When monoclinic PbBaO3 (on the lattice of SrPbO3) is calculated with GGA-PBEsol, the lowest optical phonon at the zone centre (negative if imaginary) is 49.99 cm⁻¹.

When B20 RuGe (-0.5% uniaxial strain along [110]) is calculated with HSE, the calculated band gap is 0.62 eV. When unstrained RuGe (B20 cubic, P213) is measured, the band gap is 0.15 eV (ceramic, electrical resistivity).

When Sc2InYN4 in Cmmm is calculated with GGA-PBEsol, the bulk modulus is 191 GPa.

When Na2KP in No. 59 (+0.75% biaxial strain in the (001) plane) is calculated with WC, the lowest optical phonon at the zone centre (negative if imaginary) is 47.46 cm⁻¹.

When wurtzite GaAs in P63mc (+2.25% shear strain between [0001] and [11-20]) is calculated with GFN1-xTB (tight binding) (remark: without LO-TO splitting), the highest zone-center phonon frequency is 217 cm⁻¹. In experiments on GaAs (P63mc), the highest zone-centre phonon is 267 cm⁻¹ (nanostructure, Raman scattering at room temperature).

When Pd5Pt in P4/mmm is calculated with OFR2, the volume is 14.7 Å³ per atom.

We ran HSE on La5Ag in P4/mmm and found that its elastic constant C33 is 28.76 GPa, its elastic constant C44 is 21.41 GPa, its Poisson's ratio (Hill average) is 0.280, its longitudinal speed of sound in a polycrystal is 2.616 km/s, its transverse speed of sound in a polycrystal is 1.447 km/s and its elastic Debye temperature is 146.6 K.

When SiSSe in No. 12 (at 1 GPa) is calculated with PET-OMat-S+D3(BJ) (machine-learned potential), the volume is 23.9 Å³ per atom.

We ran GW (G0W0 from r2SCAN) on Mg2SeTe in I-42d (+0.75% biaxial strain in the (100) plane) and found that its calculated smallest direct gap is 3.951 eV.

When cubic TiSrO3 (+1.12% shear strain between [110] and [001]) is calculated with GGA-PBEsol, the lowest optical phonon at the zone centre (negative if imaginary) is -84.15 cm⁻¹, the mean electronic relative permittivity is 6.309 and the long-wavelength refractive index (mean over directions) is 2.512. Measurements on unstrained TiSrO3 (Pm-3m) find an electronic permittivity of 6.2 (square of refractive index) and a refractive index of 2.409 (single crystal, at 589 nm).

We ran PET-OMAD-S (machine-learned potential) on BiInSb2Se6 in Imm2 and found that its lowest optical phonon at the zone centre (negative if imaginary) is -32.19 cm⁻¹.

We ran HSE03+SOC on CoAgSn2 in P-3m1 and found that its calculated band gap is 0.00 eV.

We ran r2SCAN+D3(BJ)-ATM on Li3Fr2I5 in No. 12 and found that its formation energy is -1.71 eV per atom.

When ZnNaRbF6 in No. 149 is calculated with GGA-PBEsol, the elastic constant C44 is 10.28 GPa, the Poisson's ratio (Hill average) is 0.337, the longitudinal speed of sound in a polycrystal is 3.222 km/s, the transverse speed of sound in a polycrystal is 1.599 km/s and the elastic Debye temperature is 205.7 K.

We ran MACE-MPA-0 (machine-learned potential) on BaYNO in P4/mmm and found that its elastic constant C44 is 53.96 GPa, its Poisson's ratio (Hill average) is 0.252, its longitudinal speed of sound in a polycrystal is 5.573 km/s, its transverse speed of sound in a polycrystal is 3.211 km/s and its elastic Debye temperature is 401.7 K.

We ran GGA-PBEsol on Zn2CdSe3 in No. 44 (remark: without LO-TO splitting) and found that its highest zone-center phonon frequency is 219 cm⁻¹.